Computed values

Task: estimate the PET-MAD-S 1.6 (machine-learned potential) result for Fr6Se2IBr (space group P-6m2).
Answer: V/N 59.6 Å³/atom

Q: What does DFT (r2SCAN) give for Al2BP3 (space group P3m1, #156) (at a pressure of 4.5 GPa)?
A: The V/N is 16.9 Å³/atom.

Task: estimate the DFT (PBEsol) result for CuAlS2 (space group P63/mmc).
Answer: V/N 18.2 Å³/atom
Measurements on CuAlS2 (I-42d) find a volume of 18.57 Å³/atom (diffraction).

Task: estimate the DFT (r2SCAN) result for rock-salt aluminum phosphide (space group Fm-3m, #225).
Answer: V/N 16.1 Å³/atom